Calculated properties

Q: What does r2SCAN0 give for M-NbDyO₄ (remark: 4f levels left out)?
A: The calculated smallest direct gap is 6.58 eV.
Experimentally, it has a band gap of 4.93 eV (monoclinic fergusonite, powder, UV-vis diffuse reflectance).

Q: What does vdW-DF3-opt2 give for SnZrTe₄ [Cmc2₁, No. 36]?
A: The magnetization M is 0.00 μB/atom.

Q: What does DFT-r2SCAN give for a (0001) slab of Al₂Ir₃Ti [P-3m1, No. 164]?
A: The surface energy σ is 1.85 J/m².

Task: estimate the DFT-r2SCAN result for TiSi₂O₆ [C2/c, No. 15].
Answer: magnetization M 0.00 μB/atom

Task: estimate the DFT-r2SCAN result for a (210) slab of InY₃N [Pm-3m, No. 221].
Answer: vacuum work function 3.23 eV

Task: estimate the DFT-r2SCAN result for ReCrBaO₆ [P312, No. 149] (remark: without LO-TO splitting).
Answer: highest-frequency Γ mode without LO–TO splitting 802 cm⁻¹

Task: estimate the DFT-r2SCAN result for Al₃AuHf₂ [R-3m, No. 166].
Answer: heat of formation -0.59 eV per atom

Q: What does DFT-r2SCAN give for RuNiCaB₂ [C2/c, No. 15]?
A: The avg. imaginary dielectric constant from band-to-band transitions (800–2500 nm) is 20.4, the mean absorption cross section per unit volume of a small sphere in water at wavelengths from 700 to 1350 nm is 5.5 μm² per μm³ and the mean absorption cross section per unit volume of a small sphere in water at wavelengths from 400 to 700 nm is 16.9 μm² per μm³.

Q: What does DFT-HSE06 give for SnMnF₆ [R-3, No. 148]?
A: The birefringence at 193 nm from the HSE06 band structure is 0.018 and the index of refraction at λ = 193 nm (HSE06) is 1.32.

Task: estimate the DFT-r2SCAN result for the (010) surface of BiCd4O(BO3)3 [Cm].
Answer: surface energy σ 1.57 J/m²

Q: What does DFT-r2SCAN give for Cd₃RhLa [Pnma, No. 62] (spin-orbit: if heavy)?
A: The logarithmic average phonon frequency ω_log in r2SCAN, including any spin-orbit correction is 6.5 meV, the clean-limit λL (r2SCAN, SOC-corrected where applicable) is 74 nm, the intrinsic coherence length ξ0 (r²SCAN, SOC-corrected where applicable) is 274 nm, the r2SCAN pairing gap variation over the Fermi surface, with spin-orbit correction if any is 39 % and the λ × mean-squared phonon energy from r2SCAN (SOC correction included, if any) is 55 meV².

Q: What does DFT-r2SCAN give for TiAmSr₂O₆ [P4/mmm, No. 123]?
A: The magnetization M is 0.00 μB/atom.

Q: What does DFT-r2SCAN give for CrWV₂ [F-43m, No. 216]?
A: The D_calc is 10.50 g/cc, the ΔE vs. competing phases is 58 meV atom⁻¹, the cohesion energy is 5.19 eV per atom and the DOS(EF) is 0.97 per eV per atom.

Q: What does r2SCAN+rVV10 give for BiGa₄Sb₃ [P-43m, No. 215] (wavelength: 270, thickness: 10)?
A: The integrated solar absorptance A_sol of an optically flat surface is 56 %, the light transmittance τv of a layer of thickness 10 nm under daylight illumination is 29 %, the energy width of the hyperbolic regime is 0.00 eV and the difference in %R between polarizations (λ = 270 nm) is 0 points.

Task: estimate the r2SCAN+rVV10 result for HfGeTe₄ [Cmc2₁, No. 36].
Answer: elastic shear modulus 21 GPa and tensile modulus 50 GPa

Task: estimate the Ziman's formula (on r2SCAN's electron-phonon coupling, with PBEsol's spin-orbit correction) result for Zr₂SiSb₃ [P-4m2, No. 115].
Answer: r2SCAN phonon-limited temperature coefficient of resistivity α at 300 K with any correction for spin-orbit coupling 0.364 % per K

Q: What does linear response in r2SCAN give for Al₅Ag₃ [Cm, No. 8]?
A: The total EPC strength is 0.28.

Q: What does DFT-r2SCAN give for Fe3CoB4 [Pm]?
A: The principal plasma energy ratio ħω_p,mid/ħω_p,max is 0.89, the integrated solar absorptance A_sol of an optically flat surface is 43 %, the light transmittance τv of a layer of thickness 10 nm under daylight illumination is 23 %, the localized surface plasmon resonance quality factor −ε1/ε2 at 633 nm is 0.00, the reflectivity at 633 nm is 53 % and the difference in %R between polarizations (λ = 633 nm) is 7 points.

Q: What does r2SCAN+U give for VNaK₂OF₅ [I4mm, No. 107]?
A: The heat of formation is -3.06 eV per atom.

Q: What does r2SCAN+rVV10 give for Hf2Pt3 [I4/mmm]?
A: The magnetization M is 0.00 μB/atom.

Q: What does HSE06+D3 give for C₆H₅ON₂Cl [P2₁/c, No. 14]?
A: The calculated bandgap energy is 4.97 eV.

Q: What does DFT-r2SCAN give for Cu₃RhCa₂ [R-3m, No. 166]?
A: The elastic shear modulus is 37 GPa and the tensile modulus is 98 GPa.

Task: estimate the PBEsol+DMFT at 600 K with a fixed double counting result for Fe₃MnSi₄ [R3, No. 146] (double counting: fixed, bands: pbesol, kelvin: 600, wavelength: 5000).
Answer: band gap in the paramagnetic state (DMFT optics) 0.0 eV, 5000 nm optical reflectivity within DMFT 77 %, α_DMFT(λ = 5000 nm) 18.8 per μm, ratio of DMFT to DFT optical spectral weight up to 0.5 eV 113 %, α_sol (flat metal surface, DMFT) 52.7 % and DMFT-calculated visible light transmission (VLT) through a 10 nm metal layer 30 %

Q: What does DFT-HSE06 give for AlLaSrO₄ [Cmcm, No. 63]?
A: The magnetization M is 0.00 μB/atom.

Task: estimate the Boltzmann equation in the hybrid HSE06 result for AgErTe₂ [P3m1, No. 156] (temperature: 300).
Answer: average lattice thermal conductivity at 300 K from the Boltzmann transport equation (HSE06) 0.98 W/m·K, lowest principal lattice thermal conductivity (LTC) at 300 K from an HSE06 phonon BTE calculation 0.73 W/m·K, anisotropy factor κ_lat(max)/κ_lat(min) at T = 300 K from the BTE with the HSE06 hybrid functional 1.50, mean frequency-normalised phonon linewidth at 300 K from HSE06 Boltzmann transport 6.30 % and coherence fraction κC/κL at 300 K (HSE06, BTE) 12.00 %

Task: estimate the r2SCAN+rVV10, from the optical spectrum result for Sc2N [R-3m].
Answer: Drude plasma energy ħω_p 3.55 eV

Task: estimate the DFT-r2SCAN result for the (130) surface of Dy3CuO [Cmcm].
Answer: surface energy σ 1.14 J/m²

Task: estimate the r2SCAN+rVV10 result for Bi₅Ba₃ [Fdd2, No. 43].
Answer: D_calc 7.82 g/cc, ΔE vs. competing phases 2 meV atom⁻¹, cohesion energy 3.33 eV per atom and DOS(EF) 0.38 per eV per atom

Task: estimate the r2SCAN+rVV10 result for a (11-2) slab of BaO₄ [C2/c, No. 15].
Answer: vacuum work function 4.72 eV

Q: What does optB86b-vdW give for Sn₃S₂Br₂ [C2/m, No. 12]?
A: The magnetization M is 0.00 μB/atom.

Task: estimate the r2SCAN with independent particles and HSE06's gap, at long wavelengths result for La₂I₃Cl₃ [P-6, No. 174] (gap: HSE06, wavelength: 589, thickness: 500).
Answer: long-wavelength refractive index (IPA) 2.10 and Δn(ω→0) in the IPA 0.025

Q: What does DFT-r2SCAN give for a (001) slab of CuCsO [I4/mmm, No. 139]?
A: The surface energy σ is 0.26 J/m².